Simulation summary

DFT-PBE predicts that GeSi2N4 (Pm) (-1.5% biaxial strain in the (010) plane) has a unit cell dimension a of 7.668 Å, a unit-cell parameter b of 3.004 Å, a unit-cell edge length c of 7.698 Å, a density of 3.984 g/cm^3, an average nearest-neighbor distance of 1.743 Å and a d_min(Ge–first shell) of 1.812 Å. PET-OMat-S (machine-learned potential) predicts that C5SiN8 (R-3m) has a bulk modulus B of 250 GPa. PET-OMAD-S (machine-learned potential) predicts that Na3As (P63/mmc) has a mean atomic volume of 25 Å3/atom. When Na3As (P63/mmc) is measured, the volume is 25.17 Å³/atom (diffraction). DFT-PBEsol gives Al5CuMo2 (P4/mmm) (remark: doubtful: it includes the strain energy of another functional's geometry) an E_f of -0.3 eV/atom. DFT-PBE predicts that ScAg2Mg (Fm-3m) has a mean atomic volume of 19 Å3/atom. DFT-PBE gives CeO2 (P42/mnm) (remark: doubtful: it includes the strain energy of another functional's geometry) an E − E_fluorite of 122.3 meV/atom. DFT-PBEsol gives VTiNb2O8 (Cm) (remark: doubtful) a largest single-site spin moment (m_max) of 1.245 μ_B. rev-vdW-DF2 predicts that Tl2SiF6 (Fm-3m) has a CBM effective mass of 0.54 mₑ.